Calculated properties

| compound | symmetry | case | method | result | experimental value |
|---|---|---|---|---|---|
| ordered PtCd0.5Zn0.5 | No. 123 | - | GGA-PBE | volume per atom 16 Å³/atom | volume = 15.22 Å³/atom (diffraction) |
| NbWHf2O8 | Pm | on the lattice of NbWTi2O8 | r²SCAN | calculated band-gap energy 0.0 eV | - |